Computed values

formula; space group; theory; volume [Å³ per atom]; measured
orthorhombic KCdF3; Pnma; DFT-r2SCAN; 16; volume = 16.13 Å³/atom (diffraction)
RuTaO4; I4_1md; DFT-r2SCAN; 11; -
CsBe2F5; P4_132; DFT-r2SCAN; 15; volume = 15.62 Å³/atom (diffraction)
BaNiRuO6; C2; r2SCAN+U; 14; -
Ag2ZnSnTe4; I-4; r2SCAN+rVV10; 32; -
Sr2NH; R-3m; DFT-r2SCAN; 20; -
HgBeTe2; Pna2_1; r2SCAN+rVV10; 28; -
Ag2SO3; P2_1/c; DFT-r2SCAN; 15; volume = 14.69 Å³/atom (diffraction)
ThPS; P4/nmm; DFT-r2SCAN; 22; -
KGaCr2O8; C2/m; DFT-r2SCAN; 15; -
K3V3O8; P-3m1; r2SCAN+U; 15; -
ordered PbZr0.5Ti0.5O3; P4mm; DFT-r2SCAN; 14; -